formula  symmetry  case  theory  total magnetic moment per atom [μB per atom]  measured
Pt5NiAu4  P4/mmm, No. 123  -  PBEsol  0.15  -
Cr4AgZnSe8  F-43m, No. 216  -  PBEsol+SOC  0.79  -
Cr3Zn3O8  R-3m, No. 166  moments aligned ↑↑↓  LDA  0.19  -
MnGeO3  C2/c, No. 15  collinear AFM, moments changing sign from one (001) plane to the next  B1WC  0.00  -
NiAu2  C2/m  at 16 GPa  r2SCAN  0.17  -
Cr2AsTe6  P-31m, No. 162  constrained to the Cr2SbTe6 lattice  PBEsol  0.49  -
FePt2Ni  P4/mmm  +2.25% shear strain between [110] and [001]  HSE06  1.41  -
MgVO3  Cmcm  -3% biaxial strain in the (010) plane, other dimensions held  HSE06  0.20  -
Fe6PtPdAg2  P4mm  on the lattice of Fe6PtPdNi2  HSE06  1.93  -
Co5Ni3  Cmmm, No. 65  +2.25% strain applied along the [100] axis  LDA  1.25  -
La3Fe2N6  I4/mmm, No. 139  -  PBEsol  0.45  -
Heusler MnCo2Si  -  biaxial ε∥ = +1.6%, (001) plane  PBEsol  1.25  unstrained MnCo2Si (L2_1 Heusler, Fm-3m): saturation moment per atom 1.242 μB (5 K, SQUID magnetometry)